Computed values

Task: estimate the PET-MAD-S 1.6 (machine-learned potential) result for PdNiSi2 (Pmn2_1) (ε_[010] = +1.2%, uniaxial).
Answer: volume 13 Å³/atom

Task: estimate the PBEsol+D3 result for MgAl2O4 spinel (Fd-3m).
Answer: volume 10 Å³/atom
Experimentally, it has a volume of 9.45 Å³/atom (diffraction).

Q: What does GGA-PBEsol give for Ni3Ag3Sn2 (Pm) ((001) in-plane biaxial strain of +3%)?
A: The volume is 16 Å³/atom.

Q: What does MACE-MPA-0 (machine-learned potential) give for HfTiZr2O8 (P-1)?
A: The volume is 12 Å³/atom.